First-principles data

r2SCAN+rVV10 run on CuHgBeAlTe4 (P2221), (010) surface (remark: may be polar) finished: surface energy γ = 0.80 J/m²
r2SCAN meta-GGA run on O5Sc4(130) (#87) finished: surface energy γ = 1.12 J/m²
BEEF-vdW, on RPBE's structures run on Rh2SrY(001) (#59), slab: large (remark: relaxed again to a volume 10% larger than its try's) finished: ΔE_ads of H* (DFT, BEEF-vdW) = -0.54 eV, CH3 adsorption energy (BEEF-vdW) = 0.40 eV, BEEF-vdW adsorption energy difference E_ads(H) − E_ads(CH3) = -0.93 eV
r2SCAN meta-GGA run on O3PbV(001) (#99) (remark: may be polar) finished: surface energy γ = 0.66 J/m²
r2SCAN meta-GGA run on M-DyO4Ta (remark: without LO-TO splitting) finished: maximum zone-center phonon frequency (no LO-TO splitting) = 817 cm^-1
r2SCAN meta-GGA run on B4LaMo(010) (#55) finished: work function = 3.27 eV
r2SCAN meta-GGA run on MoNiP (#189) finished: V/N = 12.1 Å³ per atom [experiment: volume 12.24 Å³/atom (diffraction)]
r2SCAN meta-GGA run on GaO4Sb (#18) finished: calculated density = 6.67 g cm⁻³, ΔE vs. competing phases = 18 meV atom⁻¹, cohesive energy (E_coh) = 4.57 eV per atom [experiment: GaO4Sb (tetragonal, P42/mnm): density 6.54 g/cm³ (powder, experimental density)]
r2SCAN+U run on O6TcTi2(110) (#136), on: cation (remark: with the H2O split) finished: H2O adsorption energy (ΔE_ads) at a cationic metal or metalloid center = -1.84 eV, cation-site adsorption energy of CO relative to that of H2O = 0.50 eV
r2SCAN+rVV10 run on CsS2Tb(0001) (#194) finished: surface energy γ = 0.56 J/m²
r2SCAN meta-GGA run on NbTa (#65) finished: shear elastic modulus = 54 GPa, E = 149 GPa
HSE06 hybrid DFT run on Zn7Ge(SH)8Cl8 (P1) finished: theoretical Eg = 4.43 eV
r2SCAN+rVV10 run on Be3GeTe5(100) (#1) (remark: may be polar) finished: surface energy γ = 0.53 J/m²
r2SCAN+rVV10 run on CeThO4 (P-3m1), (10-14) surface finished: surface energy γ = 1.62 J/m²
r2SCAN meta-GGA run on HfO3Pb (#62) finished: formation energy per atom = -2.67 eV per atom
r2SCAN+rVV10 run on InK9N60Rb10 (#1) finished: calculated density = 2.64 g cm⁻³, ΔE vs. competing phases = 31 meV atom⁻¹, cohesive energy (E_coh) = 4.04 eV per atom